Computed values

intermetallic TiPtHg in P4/nmm, shear strain of +2.4% between the [100] and [001] directions
functional: MACE-MPA-0 (machine-learned potential)
remark: without LO-TO splitting
highest phonon wavenumber at q = 0 (without LO–TO splitting): 187 1/cm

intermetallic Ti₂V₂W₃ in R3̄m
functional: SevenNet-0 (machine-learned potential)
remark: without LO-TO splitting
highest phonon wavenumber at q = 0 (without LO–TO splitting): 288 1/cm

Ag₂AlBS₄ in I4̄
functional: optB88-vdW
remark: without LO-TO splitting
highest phonon wavenumber at q = 0 (without LO–TO splitting): 598 1/cm

CaAg2SiSTe3 in Cm
functional: PBEsol
remark: without LO-TO splitting
highest phonon wavenumber at q = 0 (without LO–TO splitting): 477 1/cm

S₃Se₃SnW₂ in Cm, under biaxial strain of -1.6% in the (001) plane
functional: r²SCAN+D3(BJ)
remark: without LO-TO splitting
highest phonon wavenumber at q = 0 (without LO–TO splitting): 384 1/cm

lead tin telluride (PbSnTe₂) in R3m, +2.4% [11̄00] uniaxial strain, lateral dimensions fixed
functional: HSE06
remark: without LO-TO splitting
highest phonon wavenumber at q = 0 (without LO–TO splitting): 136 1/cm
measured: unstrained Pb0.5Sn0.5Te (alloy, cubic rocksalt, Fm-3m): highest zone-centre phonon 41.13 cm⁻¹ (300 K, inelastic neutron scattering)

KRhSe2 in R3m, -1.5% biaxial strain in the (0001) plane
functional: PET-OMAD-S (machine-learned potential)
remark: without LO-TO splitting
highest phonon wavenumber at q = 0 (without LO–TO splitting): 242 1/cm

ordered Ta₀.₅Nb₀.₅Ru₂Pt in I4/mmm
functional: SevenNet-0 (machine-learned potential)
remark: without LO-TO splitting
highest phonon wavenumber at q = 0 (without LO–TO splitting): 208 1/cm

Ga4P2AsSb in P3m1, -2% uniaxial strain along [1-100]
functional: GFN1-xTB (tight binding)
remark: without LO-TO splitting
highest phonon wavenumber at q = 0 (without LO–TO splitting): 334 1/cm

anhydrite (CaSO4) in Cmcm
functional: r²SCAN
remark: without LO-TO splitting
highest phonon wavenumber at q = 0 (without LO–TO splitting): 1152 1/cm
measured: highest zone-centre phonon 1160 cm⁻¹ (Raman)

GePTe₃ in R3̄, under biaxial strain of -1.5% in the (0001) plane
functional: LDA
remark: without LO-TO splitting
highest phonon wavenumber at q = 0 (without LO–TO splitting): 296 1/cm

intermetallic NbRu₂Zn in Fm3̄m, at 10 GPa
functional: HSE06
remark: without LO-TO splitting
highest phonon wavenumber at q = 0 (without LO–TO splitting): 227 1/cm

Al₂Bi₅In₄P in P3m1, lattice fixed to that of In₄Al₂PSb₅
functional: PET-OMAD-S (machine-learned potential)
remark: without LO-TO splitting
highest phonon wavenumber at q = 0 (without LO–TO splitting): 305 1/cm

C₄HfNbSi₂ in P3m1, under biaxial strain of -0.75% in the (0001) plane
functional: MACE-MPA-0 (machine-learned potential)
remark: without LO-TO splitting
highest phonon wavenumber at q = 0 (without LO–TO splitting): 682 1/cm

CSi₆Sn₃ in Imm2, at 2 GPa
functional: PBEsol
remark: without LO-TO splitting
highest phonon wavenumber at q = 0 (without LO–TO splitting): 502 1/cm

hafnium sulfide (Hf₂S) in P6₃/mmc
functional: HSE12
remark: without LO-TO splitting
highest phonon wavenumber at q = 0 (without LO–TO splitting): 330 1/cm